Calculated properties

When tetragonal gallium(III) antimonide in P4/mmm, No. 123 (at 1.5 GPa) is calculated with DFT (PBE), the average volume per atom is 24.1 Å³/atom. When B2 titanium nickelide is calculated with EAM (force field), the average volume per atom is 14.2 Å³/atom. As measured, TiNi (P21/m) has a volume of 13.69 Å³/atom (diffraction). We ran DFT-LDA on trigonal CdZn2S3 in P3m1, No. 156 (biaxial ε_∥ = +2.4%, (0001) plane) and found that its average volume per atom is 20.8 Å³/atom. When trigonal Ge2Si in P3m1, No. 156 is calculated with DFT (PBE), the average volume per atom is 22.7 Å³/atom. We ran PBE+D3(BJ) on hexagonal NbPBr in P-6m2, No. 187 and found that its average volume per atom is 19.2 Å³/atom. We ran DFT (PBEsol) on monoclinic CdZn4O5 in Cm, No. 8 (biaxial ε_∥ = -1.6%, (001) plane) and found that its average volume per atom is 12.5 Å³/atom. We ran r2SCAN+D3(BJ) on monoclinic dimercury sulfate in P2/c, No. 13 (biaxial ε_∥ = -3%, (001) plane) and found that its average volume per atom is 16.3 Å³/atom. In the lab, unstrained Hg2SO4 (P2/c) shows a volume of 16.61 Å³/atom (diffraction). When tetragonal SnZnSeTe in P4/mmm, No. 123 is calculated with r2SCAN meta-GGA, the average volume per atom is 25.5 Å³/atom. We ran DFT (PBE) on triclinic ZrTi3O8 in P1, No. 1 (biaxial ε_∥ = +1%, (001) plane) and found that its average volume per atom is 12.6 Å³/atom. We ran DFT (PBEsol) on monoclinic SiGe in C2/m, No. 12 and found that its average volume per atom is 21.4 Å³/atom. When monoclinic GeSi2O6 in C2, No. 5 (biaxial ε_∥ = +0.8%, (001) plane) is calculated with SevenNet-l3i5 (machine-learned potential), the average volume per atom is 13.8 Å³/atom. When orthorhombic SnGe2O6 in C222, No. 21 is calculated with rigid-ion Morse (force field), the average volume per atom is 19.2 Å³/atom. We ran CHGNet 0.3.0 (machine-learned potential) on tetragonal Sr3ZrTi2O9 in P4/mmm, No. 123 and found that its average volume per atom is 13.2 Å³/atom. We ran PET-OMat-S+D3(BJ) (machine-learned potential) on monoclinic MgZnO2 in Cm, No. 8 (biaxial ε_∥ = +1.5%, (001) plane) and found that its average volume per atom is 12.2 Å³/atom. When hexagonal AgInSb2 in P-6m2, No. 187 is calculated with DFT-LDA, the average volume per atom is 25.3 Å³/atom. We ran MACE-MPA-0 (machine-learned potential) on Li2NbBiO6 in R3 and found that its average volume per atom is 12.4 Å³/atom. We ran DFT (PBE) on orthorhombic Cu2ZnO3 in Immm, No. 71 and found that its average volume per atom is 9.8 Å³/atom. When K4HgP2 in R-3m is calculated with PET-OMAD-S (machine-learned potential), the average volume per atom is 34.7 Å³/atom. Experiment gives K4HgP2 (R-3m) a volume of 35.78 Å³/atom (diffraction). When HfTiN2 in P4/mmm is calculated with r2SCAN meta-GGA, the average volume per atom is 10.6 Å³/atom. When tetragonal BST 50/50 in P4mm, No. 99 (biaxial ε_∥ = +1.6%, (001) plane) is calculated with r2SCAN meta-GGA, the average volume per atom is 12.6 Å³/atom. We ran MACE-MPA-0 (machine-learned potential) on trigonal CdMnS2 in P3m1, No. 156 and found that its average volume per atom is 24.4 Å³/atom. When GaAl2As3 in P3m1 is calculated with GFN1-xTB (tight binding), the average volume per atom is 22.4 Å³/atom. We ran PET-OMAD-S (machine-learned potential) on hexagonal molybdenum diphosphide in P6_3/mmc, No. 194 and found that its average volume per atom is 15.9 Å³/atom. When InAlS3 in R-3c is calculated with DFT-LDA, the average volume per atom is 18.8 Å³/atom.